Simulation summary

1. α-cristobalite SiO2 (P41212), +2.4% uniaxial strain along [100], other dimensions held: PBE directional harmonic mean hole mass ⟨1/mh*⟩⁻¹ 1.676 m0
2. Co1 Cu1 Zr2 (Pm, monoclinic): LDA DOS near EF (about ±0.2 eV) 0.901 states/eV per atom, average Fermi velocity 2.320 10⁵ m/s
3. BiSbSeTe2, sheet, -3% uniaxial strain along a shortest lattice vector: PBEsol E_vac − E_VBM 4.98 eV
4. Bi1 Mn1 Sn1 (Fmmm, orthorhombic), -0.75% equibiaxial strain in (010): r2SCAN net magnetic moment μ 1.13 μB/atom
5. copper: PBE bulk modulus K 138 GPa; vs experimental value: bulk modulus 137.8 GPa
6. CaBi3 (Pm-3m): PBEsol length of lattice vector a 4.917 Å, volumetric mass density 9.318 g cm⁻³, ⟨dNN⟩ 3.477 Å
7. ordered Ba0.5Sr0.5NbO3 (P4/mmm, tetragonal): MACE-MPA-0 (machine-learned potential) elastic stiffness coefficient c44 54.16 GPa, VRH Poisson's ratio 0.306, vL (polycrystal) 6.553 km s⁻¹, aggregate shear-wave velocity VS 3.465 km s⁻¹, elastic-constant Debye temperature TD 479.2 K
8. O8 Ti3 V1 (Cm, monoclinic): PBE formation energy per atom -2.85 eV/atom
9. ordered PbHf0.5Zr0.5O3 (P4/mmm, tetragonal): PBE mean atomic volume 14.5 Å³ per atom
10. Ca3 Cl2 Cu2 O4 (I4/mmm, tetragonal): r2SCAN+D3(BJ) formation energy per atom -2.28 eV/atom
11. Bi-IV (Cmce): PBE+D3(BJ) DOS near EF (about ±0.4 eV) 0.558 states/eV per atom
12. 3R-WS2 (R3m): rev-vdW-DF2 Hill-averaged shear modulus GH 42.30 GPa, Young's modulus (Voigt–Reuss–Hill average) 102.5 GPa, elastic stiffness coefficient c11 244.3 GPa, elastic stiffness coefficient c12 54.68 GPa, elastic stiffness coefficient c13 13.80 GPa; vs experimental value: WS2 (P63/mmc): Young's modulus 302.4 GPa (monolayer)
13. Al1 In5 N6 (Cm, monoclinic): PBE0@PBE (remark: doubtful: the smearing may have much effect on the result) calculated E_gap 1.69 eV
14. ordered Ga0.5Al0.5As0.5Sb0.5 (P3m1, trigonal): PBE calculated direct band gap 0.147 eV
15. AsSb3Se3Te3 (Cm): PBE+D3(BJ) (remark: doubtful: the gap is so narrow that the bands may be inverted) directional harmonic mean hole mass ⟨1/mh*⟩⁻¹ 0.172 m0
16. Ti2NbN3 (Immm): r2SCAN length of lattice vector a 3.028 Å, b-axis length 4.303 Å, unit-cell edge length c 9.157 Å, volumetric mass density 6.420 g cm⁻³, ⟨dNN⟩ 2.122 Å, shortest Nb–neighbor distance in the first coordination shell 2.152 Å
17. Al1 Bi1 O6 Sc2 (R3, rhombohedral), ordering with R3 symmetry, 100% of pairs unlike: PBEsol mean atomic volume 11.8 Å³ per atom
18. Al1 O8 Si2 Ta1 (I-4m2, tetragonal): HSEsol calculated direct band gap 6.140 eV
19. W4GaAlC2 (P-6m2), +1% uniaxial strain along [0001]: PBEsol mean atomic volume 13.1 Å³ per atom
20. ordered Zr0.5Hf0.5O2 (C2, monoclinic): PBE (remark: doubtful) directional harmonic mean hole mass ⟨1/mh*⟩⁻¹ 1.868 m0
21. tetragonal BaTiO3 (P4mm), +1.2% uniaxial strain along [001]: SevenNet-0+D3(BJ) (machine-learned potential) (remark: without LO-TO splitting) highest optical phonon frequency at Γ 568 1/cm; vs experimental value: unstrained BaTiO3 (tetragonal perovskite, P4mm): highest zone-centre phonon 520 cm⁻¹ (powder, 300 K, Raman spectroscopy)
22. C2 Nb1 Si1 (P3m1, trigonal): PBE DOS near EF (about ±0.2 eV) 0.242 states/eV per atom
23. Ge1 Ni3 Pd1 Si3 (Pm, monoclinic): PBEsol calculated E_gap 0.00 eV
24. ordered Mg0.25Zn0.75S (P3m1, trigonal), +2% equibiaxial strain in (0001): PBEsol (remark: without LO-TO splitting) highest optical phonon frequency at Γ 376 1/cm